DFT results

DFT (PBE) gives Cu2NiIn (F-43m, no. 216) a frequency of the lowest Γ-point optical mode (negative values denote imaginary frequencies) of 138.1 cm^-1.
r2SCAN meta-GGA gives Ag3In3SnSb (Pm, no. 6) (biaxially strained by -1.2% in the (010) plane) a unit-cell edge length a of 5.598 Å, a unit-cell parameter b of 4.629 Å, a c of 7.350 Å, a density of 7.921 g/cc, a mean nearest-neighbour distance of 2.821 Å and a minimum first-shell distance around Sb of 2.800 Å.
DFT (PBEsol) gives Ga2NSb (P-4m2, no. 115) a volume of 18.4 A^3/atom.
r2SCAN meta-GGA predicts that B2 IrAl (Pm-3m) has a volume of 13.4 A^3/atom.
Experimentally, ZnS (P63mc) has a band gap of 3.85 eV (4H). PBE0@PBE predicts that 4H-ZnS (P63mc) (started as P63mc (form 1)) has a calculated Eg of 3.95 eV.
r2SCAN meta-GGA gives ordered W0.75Mo0.25O3 (Amm2, no. 38) (+2.4% uniaxial strain parallel to [010]) (remark: doubtful) an electron effective mass m* of 0.26 m_0.
HSE03 predicts that Ba2ZrSnO6 (P4/mmm) (P4/mmm order with 67% unlike pairs) (remark: doubtful: it includes the strain energy of another functional's geometry) has an energy relative to the ordered Fm-3m structure of 7.988 meV/atom.
vdW-DF-cx gives BiIn2GaO6 (R3, no. 146) a directional harmonic mean hole mass ⟨1/mh*⟩⁻¹ of 2.703 m_0.
Measurements on unstrained LaMn4Al8 (ThMn12 type, I4/mmm) find a = 9.02, c = 5.16 Å. DFT (PBEsol) predicts that LaMn4Al8 (I4/mmm, no. 139) (biaxially strained by -2.25% in the (001) plane) has a unit-cell edge length a of 8.641 Å, a c of 5.182 Å, a density of 4.932 g/cc, a mean nearest-neighbour distance of 2.594 Å, a minimum first-shell distance around La of 2.949 Å and a longest center-to-vertex distance in the La coordination polyhedron of 3.318 Å.
DFT-LDA predicts that NaTiSSe (Pmm2) (+1% biaxial strain in the (001) plane) has a unit-cell edge length a of 3.915 Å, a unit-cell parameter b of 3.960 Å, a c of 6.421 Å, a density of 3.035 g/cc, a mean nearest-neighbour distance of 2.429 Å and a minimum first-shell distance around Na of 2.680 Å.
DFT (PBE) predicts that ordered RbCl0.8I0.2 (P4/mmm, no. 123) has a frequency of the lowest Γ-point optical mode (negative values denote imaginary frequencies) of -30.09 cm^-1.
PET-MAD-S 1.6 (machine-learned potential) gives ScTi4TaGa8 (C2/m, no. 12) (-3% uniaxial strain parallel to [001]) a volume of 16.1 A^3/atom.
PET-OMat-S (machine-learned potential) predicts that Ag2ZnGeS4 (I-4) has a volume of 22.1 A^3/atom.
PBE+D3(BJ) gives ordered Sn0.75Si0.25Se2 (P-3m1, no. 164) a volume of 24.4 A^3/atom.
GLLB-SC predicts that ordered In0.25Al0.75P (Pm, no. 6) has an electron effective mass m* of 0.33 m_0.
SevenNet-0 (machine-learned potential) gives Cr3GaP (Pm-3m, no. 221) a C11 of 332.4 GPa, a C12 of 57.85 GPa and a C44 of -0.96 GPa.
DFT (PBEsol) predicts that a sheet of WTeO has a frequency of the lowest Γ-point optical mode (negative values denote imaginary frequencies) of 91.34 cm^-1.
DFT-LDA gives 1T-PtSe2 (P-3m1, no. 164) (biaxially strained by -2% in the (0001) plane) a density of states within about 0.2 eV of the Fermi energy of 0.267 states/eV per atom.
DFT (PBEsol) gives HfSi3C4 (P3m1, no. 156) a calculated smallest direct gap of 1.137 eV.
DFT (PBE) predicts that SrCaTa2O6 (I-42m, no. 121) (at the lattice parameters of SrCaRu2O6) has a density of states within about 0.2 eV of the Fermi energy of 0.271 states/eV per atom.
DFT (PBEsol) predicts that AgCu2Sn (R3m, no. 160) has a volume of 15.5 A^3/atom.
rev-vdW-DF2 gives WMoS2Te2 (Cm, no. 8) (biaxially strained by -0.75% in the (100) plane) (remark: doubtful) an electron effective mass m* of 0.54 m_0.
DFT (PBE) predicts that TaVSe5 (C2/m, no. 12) has a formation energy from the elements of -0.37 eV/atom.
MACE-MPA-0 (machine-learned potential) predicts that CaRuO2S (P4/mmm) has a formation energy from the elements of -1.33 eV/atom.
DFT (PBE) predicts that ordered Hf0.5Zr0.5Si (P21/m, no. 11) (remark: doubtful: it includes the strain energy of another functional's geometry) has an energy relative to the ordered Pmn21 structure of 0.652 meV/atom.
In experiments on unstrained Al2O3 (C2/m), the volume is 9.37 Å³/atom (diffraction). DFT (PBEsol) gives theta-Al2O3 (C2/m, no. 12) (biaxially strained by +3% in the (001) plane) a volume of 9.9 A^3/atom.
Experimentally, Na3SbO4 (phase not stated) has a formation enthalpy of -352 kcal/mol (298 K). r2SCAN meta-GGA gives Na3SbO4 (I-43m, no. 217) a formation energy from the elements of -1.67 eV/atom.
HSE06@PBE predicts that CdSnO2 (P4mm, no. 99) has a calculated Eg of 1.19 eV.
Experiment gives ScCuO2 (R-3m) an optical gap of 3.88 eV (3-layer polytype, powder, UV-vis absorption spectra). GW (G0W0 from PBE) predicts that delafossite ScCuO2 (R-3m, no. 166) has a calculated smallest direct gap of 3.630 eV.
BLYP predicts that Ca2GeO4 (Pbam, no. 55) has a calculated Eg of 2.86 eV.
PET-OMat-S (machine-learned potential) predicts that ordered Cd0.5Zn0.5Te (R3m, no. 160) (biaxially strained by -1% in the (0001) plane) has a volume of 32.4 A^3/atom.
DFT (PBEsol) predicts that AgLuS2 (R-3m, no. 166) has a static relative permittivity of 25.4.